| Formula | Symmetry | System | Method | Remark | Result | expt. |
|---|---|---|---|---|---|---|
| Nb4Co3Ni3Cu2 | Pm | -0.8% biaxial strain in the (001) plane | r²SCAN+SOC | - | density of states within about 0.4 eV of the Fermi level 1.156 states/eV per atom | - |
| cubic NaTaO3 | Pm-3m | - | MACE-MPA-0+D3(BJ) (machine-learned potential) | - | volume 12.5 Å³ per atom | volume 12.15 Å³/atom (diffraction) |
| Au2MgS2SeSiTe | Cc | - | WC | - | density of states within about 0.4 eV of the Fermi level 0.287 states/eV per atom | - |
| β-trilithium nitride | - | +4.5% shear strain between [11-20] and [1-100] | DFT-PBEsol | - | hole mass (harmonic mean over directions) 1.040 m_e; energy relative to the unstrained cell 2.164 meV/atom; shear stress 1.815 GPa | - |
| FNSiSnSr6 | F-43m | - | DFT-HSE06 | without LO-TO splitting | highest zone-center phonon frequency 395 cm⁻¹ | - |
| Sc6TeSe | Amm2 | +3% biaxial strain in the (001) plane, other dimensions held | DFT-HSE06 | doubtful: the average over energy may be far from the value at the Fermi level itself, and can even change the other way | density of states within about 0.2 eV of the Fermi level 0.858 states/eV per atom | - |
| Ge3Sn4 | P-3m1 | - | MACE-MPA-0 (machine-learned potential) | - | formation energy 0.15 eV per atom | - |
| PuSb | P63/mmc | - | DFT-PBEsol | - | density of states within about 0.2 eV of the Fermi level 3.407 states/eV per atom; mean Fermi velocity 0.519 10⁵ m/s; spin polarisation near the Fermi level 96.32 %; shear modulus (Hill average) 22.25 GPa; Young's modulus (Hill average) 59.18 GPa; largest spin moment on one atom 4.888 μB | PuSb (NaCl type, Fm-3m): ordered moment 0.75 μB (for Pu, ferromagnetic phase) |
| ThRhSb | F-43m | - | revM06 | - | calculated band gap 2.32 eV | - |
| Rb2LiRhF6 | Fm-3m | - | DFT-r2SCAN | - | calculated band gap 2.46 eV | - |
| MnFe | Cmme | - | WC | - | density of states within about 0.2 eV of the Fermi level 1.430 states/eV per atom; mean Fermi velocity 2.446 10⁵ m/s; spin polarisation near the Fermi level 43.49 %; largest spin moment on one atom 2.132 μB | - |
| ClCsF2 | R-3m | - | DFT-r2SCAN | - | formation energy -1.84 eV per atom | - |